Calculations on Cd5ZnS5Se [P31m] with PBEsol yield an incompressibility of 62 GPa.

With PBEsol, we obtain for InGaAs2 [P3m1] an E_f of -0.2 eV atom⁻¹.

Calculations on B1 HfC (+2.25% [001]/[110] shear strain) with vdW-DF2 yield a near-Fermi-level density of states (DOS, window half-width ≈ 0.2 eV) of 0.142 states/eV per atom, an E(ε) − E(0) of 3.441 meV atom⁻¹ and a shear stress τ of 3.699 GPa.

Calculations on La2ScAlO6 [P4/mcc] with SevenNet-l3i5 (machine-learned potential) yield a volume of 12 Å³ per atom.

Experimentally, AlH3 (Pnnm) has a volume of 9.52 Å³/atom (293 K, diffraction). With PET-MAD-S 1.6+D3(BJ) (machine-learned potential), we obtain for AlH3 [R-3c] a volume of 8 Å³ per atom.

With PBE, we obtain for Ti3SiO8 [C2/m] ((001) in-plane biaxial strain of -0.8%) a lattice parameter along the a axis of 8.966 Å, a unit-cell parameter b of 5.780 Å, a c-axis lattice parameter of 4.594 Å, a theoretical density of 4.181 g cm⁻³, an average nearest-neighbor distance of 1.862 Å and a minimum first-shell distance around Ti of 1.917 Å.

Calculations on LaLuCO [R3m] with PBEsol yield a lattice parameter along the a axis of 3.552 Å, a c-axis lattice parameter of 17.60 Å, a theoretical density of 8.857 g cm⁻³, an average nearest-neighbor distance of 2.453 Å, a minimum first-shell distance around C of 2.457 Å and a distance from C to its farthest first-shell neighbor of 2.532 Å.

With HSE06+D3(BJ)-ATM, we obtain for AlCuO2 [P63/mmc] (on the lattice of ScCuO2) a calculated band gap of 2.4 eV.

Calculations on CdTeMoO6 [P-421m] ((001) in-plane biaxial strain of -3%) with GLLB-SC yield a m_e* of 1.55 m0.

Calculations on orthorhombic ZnSiN2 (under an applied pressure of 10 GPa) with PET-OMat-S (machine-learned potential) yield a volume of 10 Å³ per atom.

Calculations on FeSe2 [Pnnm] (in the FeTe2 lattice) with MS2 yield a near-Fermi-level density of states (DOS, window half-width ≈ 0.2 eV) of 0.470 states/eV per atom, a spin polarization near E_F of 34.55 % and a largest local magnetic moment (spin contribution) of 2.084 μ_B.

Calculations on Si-XII (uniaxial strain ε = -1% along [0001]) with Stillinger-Weber (force field) yield a lowest optical-branch frequency at the BZ center (negative for an imaginary mode) of 127.3 cm⁻¹.